Computed values

Tl2HgSe2 [Pbam] was studied in HSE06 hybrid DFT, where its computed minimum direct band gap equals 1.50 eV. Within HSE06 hybrid DFT, AgCd$_2$AlS$_4$ [I$\bar{4}$2m] is found to have a computed minimum direct band gap of 2.51 eV. Within r2SCAN meta-GGA, Ca4Al6O12S [I-43m] is found to have a computed minimum direct band gap of 4.25 eV. Ag$_2$GaAlTe$_4$ [I$\bar{4}$] was studied in HSE06+D3, where its computed minimum direct band gap equals 1.81 eV, its crystal density equals 5.85 g/cm³ and its energy relative to competing phases equals 1 meV atom⁻¹. SrGd$_2$O$_4$ [Pnma] was studied in HSE06 hybrid DFT, where its computed minimum direct band gap equals 5.07 eV. Ba3AlP3 [Cmce] was studied in HSE06 hybrid DFT, where its computed minimum direct band gap equals 1.36 eV and its computed band gap with SOC equals 1.31 eV. CsPO2F2 [Pnma] was studied in HSE06 hybrid DFT, where its computed minimum direct band gap equals 7.29 eV and its computed band gap with SOC equals 7.26 eV. Within HSE06 hybrid DFT, Ca$_2$SnGeN$_4$ [Pmn2$_1$] is found to have a computed minimum direct band gap of 2.15 eV. Within HSE06 hybrid DFT, In$_3$GaN$_4$ [Cm] is found to have a computed minimum direct band gap of 1.01 eV. Within HSE06 hybrid DFT, HgGa$_4$Sb$_4$Te [Cm] is found to have a computed minimum direct band gap of 0.49 eV, a crystal density of 6.04 g/cm³ and an energy relative to competing phases of 10 meV atom⁻¹. Within HSE06 hybrid DFT, α-CdP$_2$ is found to have a computed minimum direct band gap of 2.46 eV. Experiment gives CdP2 (P43212) a band gap of 2.02 eV (single crystal, 293 K). Within HSE06 hybrid DFT, kyawthuite (BiSbO$_4$) [C2/c] is found to have a computed minimum direct band gap of 4.39 eV, a crystal density of 8.25 g/cm³ and an energy relative to competing phases of -67 meV atom⁻¹. Sr$_3$ZnON$_2$ [P4/mmm] was studied in HSE06 hybrid DFT, where its computed minimum direct band gap equals 1.94 eV. Within HSE06 hybrid DFT, monoclinic N$_2$O$_4$ is found to have a computed minimum direct band gap of 4.24 eV. AlGeSe [R$\bar{3}$m] was studied in HSE06 hybrid DFT, where its computed minimum direct band gap equals 1.40 eV, its crystal density equals 3.79 g/cm³ and its energy relative to competing phases equals 3 meV atom⁻¹. Within HSE06 hybrid DFT, BiIn$_3$S$_6$ [P2$_1$/m] is found to have a computed minimum direct band gap of 2.75 eV, a crystal density of 4.48 g/cm³ and an energy relative to competing phases of 24 meV atom⁻¹.